Computed values

Compound; Space group; System; Theory; Calculated Eg [eV]; experimental value
monoclinic gadolinium gallium aluminum oxide GdGa2AlO6; No. 8; constrained to the InGa2AlO6 lattice; PBE; 2.54; -
rhombohedral ordered CdSe0.2Te0.8; No. 160; -; PBE+D3; 0.48; CdSe0.2Te0.8 (alloy, F-43m): band gap 1.43 eV (photoluminescence)
51R-carborundum; No. 160; -; PBE0+D3(BJ)-ATM; 3.63; SiC (phase not stated): band gap 3.26 eV
trigonal niobium tungsten molybdenum sulfide Nb2WMoS8; No. 156; +3% (0001) biaxial strain; r2SCAN+D3(BJ); 0.00; -
monoclinic sodium tetrahydroxoborate; No. 14; -; PBE0@PBE; 7.78; -
perovskite caesium cadmium fluoride; -; [001]–[110] shear strain: +2.4%; GLLB-SC; 6.31; -
wurtzite BeSe; P63mc; -; HSE06; 4.10; BeSe (F-43m): band gap 4.0 eV
tetragonal perovskite lead(II) titanate; -; +2.4% [100] uniaxial strain; GW (G₀W₀@PBE); 3.56; -
rhombohedral magnesium tin nitride; No. 160; -; PBEsol0; 1.20; MgSnN2 (alloy, Fm-3m): band gap 2.3 eV
cubic tellurium; No. 221; under 1 GPa; r2SCAN; 0.00; Te (hexagonal, P3121) at ambient pressure: band gap 0.34 eV
trigonal Cd5ZnS5Se; No. 156; -; PW91; 0.66; -
monoclinic Bi2Sb2S3Te3; No. 8; +1.5% [010] uniaxial strain; HSE06@PBE; 0.00; -
trigonal Ir-Rh-Al compound IrRhAl; No. 156; -; LAK; 0.00; -
orthorhombic nickel monogermanide; No. 62; [010]–[001] shear strain: +4.5%; LDA; 0.00; -
ZrO2; P42/nmc; -; HSE03; 5.44; band gap 5.8 eV (tetragonal)
orthorhombic Ga3AlP3As; No. 38; +1.2% [100] uniaxial strain; RPBE+D3; 1.33; -